According to r2SCAN, Nb2Tl13In2S3 [No. 187] has a crystallographic density D_x of 9.97 g/cm^3, a cohesive energy (E_coh) of 2.99 eV atom⁻¹ and a density of states at the Fermi level of 0.461 per eV per atom.

In the lab, VF3 (R-3c) shows a volume of 12.95 Å³/atom (diffraction). At the r2SCAN level, VF3 [No. 14] shows a V/N of 12.4 Å3/atom.

According to HSE06, HgTlAs [No. 62] has a calculated VBM–CBM gap of 0.00 eV.

At the r2SCAN level, LaThPN4 [P-3m1] shows a V/N of 14.4 Å3/atom.